- Mg4IrCuIn2 (P-6m2, hexagonal): HSE12s calculated energy band gap 0.00 eV
- anticotunnite dilithium sulfide, -0.5% equibiaxial strain in (100): r2SCAN (remark: without LO-TO splitting) maximum zone-center phonon frequency (no LO-TO splitting) 476 cm⁻¹; vs expt.: unstrained Li2S (Fm-3m): highest zone-centre phonon 373 cm⁻¹ (powder, Raman spectroscopy)
- VS (vanadium(II) sulfide) (Pnma, orthorhombic), -0.5% equibiaxial strain in (001): PBEsol+DMFT largest lasting magnetic moment of any d shell in the paramagnetic regime 0.376 μ_B, largest instantaneous d-electron local moment 1.876 μ_B, m*/m_band 1.458
- AgSnSb (F-43m, cubic), uniaxially strained by +0.75% along [001]: PET-OMat-S+D3(BJ) (machine-learned potential) average volume per atom 25.7 Å3/atom
- fluorite-type strontium dichloride (Fm-3m, cubic), biaxially strained by +2.4% in the (111) plane, cell otherwise fixed: WC calculated lowest direct bandgap 5.330 eV; vs expt.: unstrained SrCl2 (Fm-3m): band gap 7.5 eV (Cl K and L2)
- PtAu5 (C2/m, monoclinic), under 12 GPa pressure: WC density of states within about 0.2 eV of the Fermi energy 0.337 states/eV per atom
- MgPb4Te2S2Se (C2/m): rVV10 (remark: doubtful: it includes the strain energy of another functional's geometry) heat of formation -0.62 eV atom⁻¹
- NbNi2 (Immm): PET-OMat-S (machine-learned potential) bulk elastic modulus 186 GPa